Simulation summary

- HgSnN2 (R3m), +2.4% uniaxial strain along [11-20], other dimensions held: revPBE density of states N(E) averaged over approximately E<sub>F</sub> ± 0.2 eV 0.247 states/eV per atom, average Fermi velocity 1.898 10⁵ m/s, total energy per atom referenced to zero strain 3.989 meV/atom, σ (uniaxial, tension positive) 3.025 GPa
- β-GaSe (P63/mmc), +1.6% biaxial strain in the (0001) plane: PBEsol+D3(BJ) (remark: without LO-TO splitting) highest Γ-point phonon frequency 307 cm^-1; vs experiment: unstrained GaSe (hexagonal layered (beta), P63/mmc): highest zone-centre phonon = 306.4 cm⁻¹ (single crystal, Raman scattering)
- AlAsGa<sub>3</sub>P<sub>3</sub> (Cm): MACE-MPA-0 (machine-learned potential) volume per atom 21.5 A^3/atom
- NaCl-type BrRb: PBE computed lowest direct bandgap 4.188 eV; vs experiment: band gap = 7.4 eV (rocksalt)
- As<sub>3</sub>Ga<sub>2</sub>In (P3m1): GFN1-xTB (tight binding) (remark: without LO-TO splitting) highest Γ-point phonon frequency 246 cm^-1
- Cu<sub>3</sub>FeSb<sub>2</sub> (P4mm): MACE-MPA-0 (machine-learned potential) volume per atom 16.0 A^3/atom
- orthorhombic tridymite (SiO2) (C2221): SevenNet-l3i5+D3(BJ) (machine-learned potential) volume per atom 14.7 A^3/atom; vs experiment: volume = 15.08 Å³/atom (diffraction)
- CdF<sub>4</sub>Sn (R-3m): LDA (remark: doubtful) softest optical mode frequency at q = 0 (negative if unstable) 71.96 cm^-1
- CoFeNi<sub>2</sub> (Pmm2): MACE-MPA-0 (machine-learned potential) B<sub>0</sub> 191 GPa
- cubic perovskite CoO<sub>3</sub>Sr, ε<sub>biax</sub> = +2% in the (111) plane: PBEsol total magnetic moment per atom 0.50 μB per atom; vs experiment: unstrained CoO3Sr (cubic perovskite, Pm-3m): saturation moment per atom = 0.5 μB
- β-Si3N4 (P63/m), -0.8% uniaxial strain along [0001]: GFN1-xTB (tight binding) hole effective mass (harmonic mean over directions) 1.721 m0, total energy per atom referenced to zero strain 0.746 meV/atom, σ (uniaxial, tension positive) -2.647 GPa
- TaW<sub>2</sub> (Fmmm), ε<sub>biax</sub> = +1.5% in the (001) plane: PBEsol density of states N(E) averaged over approximately E<sub>F</sub> ± 0.2 eV 0.455 states/eV per atom, average Fermi velocity 7.502 10⁵ m/s, total energy per atom referenced to zero strain 9.798 meV/atom, average in-plane normal stress (+ tensile, − compressive) 6.074 GPa